{"formula": "D022 TaGa3", "case": "at 6 gigapascals", "xc": "PET-OMat-S (machine-learned potential)", "mean atomic volume [Å^3/atom]": 15, "measured": "TaGa3 (I4/mmm) at ambient pressure: volume = 16.05 Å³/atom (diffraction)"}
{"formula": "La2IrAuSi2", "sg": "Imm2", "case": "uniaxial strain ε = -3% along [100]", "xc": "PET-OMAD-S (machine-learned potential)", "strain energy per atom [meV per atom]": 2.852, "uniaxial stress σ (positive in tension) [GPa]": -1.033}
{"formula": "scheelite calcium tungstate", "xc": "r²SCAN", "computed VBM–CBM gap [eV]": 4.6}
{"formula": "Al4Se3S", "sg": "P3m1", "xc": "MACE-MPA-0+D3(BJ) (machine-learned potential)", "second-order elastic constant C44 [GPa]": 16.17, "isotropic Poisson ratio (VRH)": 0.258}
{"formula": "TiW2NbO8", "sg": "Pmmm", "case": "uniaxial strain ε = +3% along [010]", "xc": "PBEsol", "mean atomic volume [Å^3/atom]": 11}
{"formula": "ordered InP0.5As0.5", "sg": "R3m", "xc": "LDA", "mean atomic volume [Å^3/atom]": 26}
{"formula": "ordered PtS0.25SeTe0.75", "sg": "P3m1", "case": "ε_biax = -0.75% in the (0001) plane", "xc": "PBE+D3(BJ)", "strain energy per atom [meV per atom]": 1.322, "mean biaxial stress (tension positive) [GPa]": -1.388}
{"formula": "ordered Mg3Sb1.5As0.5", "sg": "R-3m", "xc": "SevenNet-l3i5 (machine-learned potential)", "mean atomic volume [Å^3/atom]": 29}
{"formula": "AuIn", "sg": "Fm-3m", "xc": "PBE", "crystallographic density Dx [g cm⁻³]": 10.86, "avg. NN distance rNN [angstrom]": 2.878, "cell parameter a [angstrom]": 5.756, "shortest distance between gold and a neighbouring atom [angstrom]": 2.878}
{"formula": "molybdenum diselenide", "case": "atomically thin sheet", "xc": "r²SCAN", "E_vac − E_VBM [eV]": 5.6}
{"formula": "InGaAlN3", "sg": "P3m1", "case": "ε_biax = -0.75% in the (11-20) plane", "xc": "PBE", "cell parameter a [angstrom]": 3.062, "c [angstrom]": 7.551, "crystallographic density Dx [g cm⁻³]": 6.827, "avg. NN distance rNN [angstrom]": 2.126, "shortest In nearest-neighbour distance [angstrom]": 2.286, "maximum distance from In to its first-shell neighbors [angstrom]": 2.294}
{"formula": "Mn3Ni6InGa2", "sg": "P-3m1", "case": "ε_biax = +2.4% in the (0001) plane", "xc": "MACE-MPA-0 (machine-learned potential)", "strain energy per atom [meV per atom]": 13.44, "mean biaxial stress (tension positive) [GPa]": 6.727}
{"formula": "Rb4CuPBr3", "sg": "P-6m2", "case": "at 2 GPa", "xc": "RPBE", "net magnetic moment μ [μB/atom]": 0.0}
{"formula": "MnCoB2", "sg": "P21/m", "xc": "PBEsol", "net magnetic moment μ [μB/atom]": 0.5, "measured": "Co0.5Mn0.5B (alloy, Pnma): saturation moment per atom = 0.4245 μB (VSM)"}
{"formula": "high-temperature clinoenstatite (magnesium metasilicate)", "case": "at 2.5 gigapascals", "xc": "HSE06@PBE", "computed direct band gap [eV]": 6.871, "measured": "MgSiO3 (enstatite, Pbca) at ambient pressure: band gap = 8.8 eV (300 K, normal-incidence specular reflectance)"}
{"formula": "HgTe", "sg": "F-43m", "xc": "PBEsol", "G_VRH [GPa]": 14.29, "VRH Young's modulus [GPa]": 38.49, "total-energy difference E − E_P3221 [meV per atom]": -40.69, "isotropic Poisson ratio (VRH)": 0.347, "longitudinal sound speed in the polycrystalline material [km s⁻¹]": 2.783, "S-wave velocity of the polycrystalline material [km s⁻¹]": 1.347, "measured": "shear modulus = 14.6 GPa (290 K, Hill average from single-crystal stiffnesses), Young's modulus = 39.4 GPa (290 K, Hill average from single-crystal stiffnesses), Poisson's ratio = 0.35 (290 K, Hill average from single-crystal stiffnesses), longitudinal speed of sound = 2.76 km/s (298 K)"}
{"formula": "β-indium monoselenide", "case": "at 0.5 gigapascals", "xc": "MACE-MPA-0+D3(BJ) (machine-learned potential)", "lowest zone-centre optic mode frequency (negative when imaginary) [cm^-1]": 16.57}
{"formula": "LiRuPb2", "sg": "Fm-3m", "xc": "SevenNet-l3i5 (machine-learned potential)", "lowest zone-centre optic mode frequency (negative when imaginary) [cm^-1]": -39.33}
{"formula": "MnCoPtNi", "sg": "Pmmm", "case": "ε_biax = +1.5% in the (001) plane", "xc": "LDA", "DOS within ~0.2 eV of EF [states/eV per atom]": 1.247, "average vF [10⁵ m/s]": 2.491, "electron spin polarization in an energy window around EF [%]": 30.92, "maximum local spin moment [Bohr magnetons]": 2.697}
{"formula": "In2AlAs3", "sg": "P-3m1", "xc": "PBEsol", "mean atomic volume [Å^3/atom]": 21}
{"formula": "wurtzite GaAs", "sg": "P63mc", "xc": "r²SCAN", "mean atomic volume [Å^3/atom]": 23, "measured": "GaAs (F-43m): volume = 22.59 Å³/atom (diffraction)"}
{"formula": "PdAsSe", "sg": "Immm", "case": "at 20 GPa", "xc": "PBE+D3(BJ)", "maximum distance from Pd to its first-shell neighbors [angstrom]": 2.731, "relative volume change [%]": -12.74}
{"formula": "Li8SrMgB4O12", "sg": "P2/m", "xc": "SCAN", "remark": "doubtful: it includes the strain energy of another functional's geometry", "E_f [eV/atom]": -2.6}
{"formula": "YScAuGa", "sg": "F-43m", "xc": "PBEsol", "DOS within ~0.2 eV of EF [states/eV per atom]": 0.783, "average vF [10⁵ m/s]": 3.342}
{"formula": "10H-zinc sulfide", "case": "ε_biax = +1.5% in the (0001) plane", "xc": "PET-MAD-S 1.6+D3(BJ) (machine-learned potential)", "strain energy per atom [meV per atom]": 4.174, "mean biaxial stress (tension positive) [GPa]": 2.273}
{"formula": "WMo3Te8", "sg": "Pmm2", "case": "+1% uniaxial strain along [100]", "xc": "rev-vdW-DF2", "strain energy per atom [meV per atom]": 0.862, "uniaxial stress σ (positive in tension) [GPa]": 1.132}
{"formula": "Sc6CdB2Sb", "sg": "P4/mmm", "xc": "PBEsol", "crystallographic density Dx [g cm⁻³]": 4.460, "avg. NN distance rNN [angstrom]": 2.488, "cell parameter a [angstrom]": 4.594, "c [angstrom]": 9.272, "average distance from the Cd site to its 12 nearest neighbors [angstrom]": 3.252}
{"formula": "Mn3GaN", "sg": "Pm-3m", "xc": "MACE-MPA-0 (machine-learned potential)", "mean atomic volume [Å^3/atom]": 11, "measured": "volume = 11.85 Å³/atom (diffraction)"}
{"formula": "ordered Sn0.1Si0.4Ge0.5", "sg": "R3m", "xc": "MACE-MPA-0 (machine-learned potential)", "bulk modulus B [GPa]": 74}
{"formula": "Nb3AsP2", "sg": "Imm2", "xc": "PBE", "maximum distance from Nb to its first-shell neighbors [angstrom]": 2.628}
{"formula": "ZrNbAu2", "sg": "Amm2", "xc": "PBE", "DOS within ~0.2 eV of EF [states/eV per atom]": 1.127, "average vF [10⁵ m/s]": 2.725}
{"formula": "YScInAlO6", "sg": "R3", "xc": "HSE06", "computed VBM–CBM gap [eV]": 5.3}